hexagonal BaBiNa in P-62m by r²SCAN => density 5.49 g cm⁻³, formation energy with respect to competing phases -92 meV per atom, energy of cohesion 2.77 eV/atom
rhombohedral In3KPd2 in R-3m by r²SCAN+rVV10 => density 6.29 g cm⁻³, formation energy with respect to competing phases 82 meV per atom, energy of cohesion 3.34 eV/atom, Fermi-level density of states 0.30 per eV per atom
cubic Ba2O6PdW in Fm-3m by r²SCAN => maximum magnetic moment on an individual atom 1.27 Bohr magnetons, spontaneous magnetization 0.00 T, magnetic energy difference ΔE = E_other − EFM (lowest-energy other order) -97.5 meV per magnetic atom
tetragonal H2Na2Pt in I4/mmm, without spin polarization by HSE06 => mean atomic volume 14.4 Å3/atom
monoclinic BiKO6Pt2 in C2/m by HSE06 => calculated bandgap energy 1.55 eV
tetragonal BeLu2O5Sr in I4/mcm by r²SCAN => high-frequency dielectric constant ε∞ 4.07, min ω_opt(Γ) 86 cm⁻¹, highest Γ-point phonon frequency including LO–TO splitting 849 cm⁻¹
CoICl in Pna21 by r²SCAN+rVV10 => formation enthalpy -0.62 eV/atom
monoclinic Co3Ni2Rh in C2/m by r²SCAN+rVV10 => mean atomic volume 11.2 Å3/atom
monoclinic La(OH)3·5H2O in Cm, compare: mixture by LDA against the same mixture => E(compound) − E(competing-phase mixture) in DFT-LDA -1 meV per atom
tetragonal HMo9 in I-4m2 by r²SCAN => bulk modulus B 269 GPa
tetragonal magnesium thioaluminate in I-42d by r²SCAN => formation enthalpy -1.04 eV/atom
tetragonal CuPdPtZn in P4/mmm by r²SCAN => modulus of rigidity 62 GPa, modulus of elasticity in tension 168 GPa
rhombohedral europium orthoborate in R-3c by r²SCAN => maximum magnetic moment on an individual atom 5.98 Bohr magnetons, spontaneous magnetization 1.11 T
orthorhombic AsBaNa in Pnma by an optimally tuned hybrid (PBE-based) => tuned fraction of short-range exact exchange 29.8 %, quadratic spread of the Wannier function used to tune the functional 3.97 Å²
tetragonal C4RhSi5 in P-4m2 by GGA-PBE => net magnetization 0.00 μB per atom
SrNdON in P21/c by GGA-PBE => formation enthalpy -1.95 eV/atom
hexagonal scandium metaphosphate in P-6c2 by r²SCAN0 => mean atomic volume 15.0 Å3/atom [experiment: ScP3O9 (I-43d): volume = 14.33 Å³/atom (diffraction)]
tetragonal IrO7Sr3Ti in I4mm by r²SCAN => density 6.51 g cm⁻³, formation energy with respect to competing phases 23 meV per atom, energy of cohesion 5.79 eV/atom, Fermi-level density of states 0.16 per eV per atom
orthorhombic Hf2O6Zr in Pmn2_1 by r²SCAN => formation enthalpy -3.75 eV/atom
cubic copper manganese antimonide in F-43m by r²SCAN+rVV10 => maximum magnetic moment on an individual atom 4.16 Bohr magnetons, spontaneous magnetization 0.00 T, magnitude of the spin polarisation P at the Fermi energy 0.0 %, magnetic energy difference ΔE = E_other − EFM (lowest-energy other order) -44 meV per magnetic atom [experiment: ordered moment = 3.9 μB (cubic half-Heusler, for Mn)]
monoclinic NaO3RbSi in C2/m by r²SCAN => calculated lowest direct bandgap 4.39 eV
tetragonal AgAsCsRh in P4/nmm by GGA-PBE => calculated bandgap energy 0.00 eV
tetragonal NiO6ReTa in P4_2nm by r²SCAN => mean atomic volume 10.9 Å3/atom
orthorhombic As4Ca3In2 in Pnnm by r²SCAN => mean atomic volume 25.9 Å3/atom